First-principles data

| compound | symmetry | system | method | remark | highest Γ-point phonon frequency [cm^-1] | observed |
|---|---|---|---|---|---|---|
| CrMoC | I-4m2 | - | PET-OMat-S (machine-learned potential) | without LO-TO splitting | 782 | - |
| HgZn2O3 | Cm | - | SevenNet-l3i5 (machine-learned potential) | without LO-TO splitting | 521 | - |
| α-AgGaO2 | R-3m | - | r²SCAN | without LO-TO splitting | 668 | highest zone-centre phonon = 674 cm⁻¹ (3-layer polytype, powder, Raman) |
| orthorhombic SiSe2 | - | - | PET-MAD-S 1.6+D3(BJ) (machine-learned potential) | without LO-TO splitting | 510 | highest zone-centre phonon = 515 cm⁻¹ (bulk chain structure of edge-sharing tetrahedra, Raman) |
| Zr2N2S | P-3m1 | +1.2% biaxial strain in the (11-20) plane | PET-OMat-S+D3(BJ) (machine-learned potential) | without LO-TO splitting | 584 | - |
| SrMgSeTe | R3m | - | revPBE+D3(BJ) | without LO-TO splitting | 251 | - |
| ZrTaN2 | P-6m2 | -0.75% uniaxial strain along [11-20] | GGA-PBE | without LO-TO splitting | 640 | - |
| InTe | Fm-3m | at 2 GPa | PET-OMat-S (machine-learned potential) | without LO-TO splitting | 82 | - |
| BaAlSiH | P3m1 | +1% biaxial strain in the (0001) plane, other dimensions held | GGA-PBE | without LO-TO splitting | 1240 | - |
| Rb3HI2 | P4/mmm | - | PBE+D3(BJ) | without LO-TO splitting | 580 | - |
| IrCoNiSi6 | Imm2 | - | MACE-MPA-0 (machine-learned potential) | without LO-TO splitting | 382 | - |
| Ba2GaTaO6 | P4/mmm | - | GGA-PBE | without LO-TO splitting | 684 | - |